DFT results

Task: estimate the r2SCAN+rVV10 result for Rb2As2P (Fmmm, orthorhombic).
Answer: average volume per atom 33.5 Å^3/atom

Task: estimate the r2SCAN+rVV10 result for SbSeO3F (P21/m, monoclinic).
Answer: average volume per atom 16.2 Å^3/atom

Q: What does r2SCAN+rVV10 give for Ga2BiSb (P-4m2)?
A: The average volume per atom is 29.9 Å^3/atom.

Task: estimate the r2SCAN+rVV10 result for MnPS4 (C2/m).
Answer: average volume per atom 17.9 Å^3/atom

Q: What does r2SCAN+U give for MnAm(SeO3)2Cl (P-1)?
A: The average volume per atom is 16.2 Å^3/atom.

Task: estimate the r2SCAN meta-GGA result for VNi12In3 (P4/mmm).
Answer: average volume per atom 12.2 Å^3/atom

Task: estimate the r2SCAN meta-GGA result for Zn4CuMg (Pmma, orthorhombic).
Answer: average volume per atom 14.6 Å^3/atom

Task: estimate the r2SCAN+rVV10 result for Pb3Sb2Te2S4 (R-3m, rhombohedral).
Answer: average volume per atom 27.9 Å^3/atom

Task: estimate the r2SCAN+rVV10 result for ReS2O9Cl (P-1, triclinic).
Answer: average volume per atom 14.8 Å^3/atom

Task: estimate the r2SCAN+rVV10 result for BeRbAs (C2/m, monoclinic).
Answer: average volume per atom 26.0 Å^3/atom

Q: What does r2SCAN meta-GGA give for BaCo2S3 (Cmcm)?
A: The average volume per atom is 22.1 Å^3/atom.

Task: estimate the r2SCAN+U result for CuSbF7 (Imma).
Answer: average volume per atom 15.7 Å^3/atom

Task: estimate the r2SCAN+U result for URbF5 (P21/c, monoclinic).
Answer: average volume per atom 16.4 Å^3/atom
Experimentally, it has a volume of 16.43 Å³/atom (295 K, diffraction).

Task: estimate the r2SCAN meta-GGA result for In4Mg (I4/m, tetragonal).
Answer: average volume per atom 24.8 Å^3/atom

Task: estimate the r2SCAN meta-GGA result for Zn6Ag2Sc (Immm, orthorhombic).
Answer: average volume per atom 16.2 Å^3/atom

Task: estimate the r2SCAN meta-GGA result for Rb3SiH7 (P4/mbm).
Answer: average volume per atom 15.9 Å^3/atom

Task: estimate the r2SCAN meta-GGA result for descloizite (PbZnVO5H).
Answer: average volume per atom 12.0 Å^3/atom

Q: What does r2SCAN meta-GGA give for Zr4PdAu (P4/mmm)?
A: The average volume per atom is 20.6 Å^3/atom.

Task: estimate the r2SCAN meta-GGA result for SmZnAsO (P4/nmm).
Answer: average volume per atom 17.9 Å^3/atom

Q: What does r2SCAN+rVV10 give for SnTe (P63/mmc, hexagonal)?
A: The average volume per atom is 32.2 Å^3/atom.
In the lab, SnTe (Fm-3m) shows a volume of 31.11 Å³/atom (diffraction).

Task: estimate the r2SCAN meta-GGA result for HgGeP2O8 (C2/m, monoclinic).
Answer: average volume per atom 12.5 Å^3/atom

Task: estimate the r2SCAN meta-GGA result for SnAg4F10 (I4/m, tetragonal).
Answer: average volume per atom 13.3 Å^3/atom

Task: estimate the r2SCAN meta-GGA result for Hf4SbAsP2 (P-6m2, hexagonal).
Answer: average volume per atom 19.6 Å^3/atom

Task: estimate the r2SCAN meta-GGA result for Ta2CAs (P63/mmc, hexagonal).
Answer: average volume per atom 14.2 Å^3/atom

Task: estimate the r2SCAN+rVV10 result for AuRb2IBr6 (P21/c, monoclinic).
Answer: average volume per atom 35.4 Å^3/atom

Q: What does r2SCAN meta-GGA give for Cu6ScY5 (Immm, orthorhombic)?
A: The average volume per atom is 20.1 Å^3/atom.

Q: What does r2SCAN meta-GGA give for Sn5Al2Ca4 (P2/m, monoclinic)?
A: The average volume per atom is 28.2 Å^3/atom.

Task: estimate the r2SCAN meta-GGA result for Zn3Sm (Pnma, orthorhombic).
Answer: average volume per atom 18.7 Å^3/atom

Q: What does r2SCAN meta-GGA give for Mg4Sc5La (P4/mmm, tetragonal)?
A: The average volume per atom is 24.9 Å^3/atom.

Task: estimate the r2SCAN meta-GGA result for TaFrN2 (I-42d, tetragonal).
Answer: average volume per atom 22.1 Å^3/atom

Q: What does r2SCAN+rVV10 give for Cs4EuBr6 (R-3c)?
A: The average volume per atom is 42.0 Å^3/atom.

Task: estimate the r2SCAN meta-GGA result for Y2PtZn2 (C2/m).
Answer: average volume per atom 21.2 Å^3/atom